Within B3LYP, orthorhombic InBr (indium(I) bromide) (#63) (remark: it relaxed far from the starting structure) is found to have a formation energy of -0.9 eV per atom. Measurements on it find a formation enthalpy of -173.8 kJ/mol, or -0.9007 eV/atom (298 K).
cubic perovskite potassium nickel trifluoride was studied in BEEF-vdW, where its spin moment of Ni equals 1.60 μB. When it is measured, the ordered moment is 2.2 μB (cubic, for Ni, 4.2 K).
cubic boron arsenide (#216) (using the r²SCAN-relaxed structure) was studied in HSE06, where its calculated band gap equals 1.8 eV. Measurements on it find a band gap of 1.83 eV (zincblende, single crystal, UV-Vis transmission).
zircon-type thulium phosphate was studied in revPBE+D3, where its elastic constant C33 equals 366 GPa, its elastic constant C44 equals 81.7 GPa and its elastic constant C66 equals 20.1 GPa. In experiments on it, the C44 is 67 GPa (zircon, earlier measurement) and the C66 is 16 GPa (zircon, earlier measurement).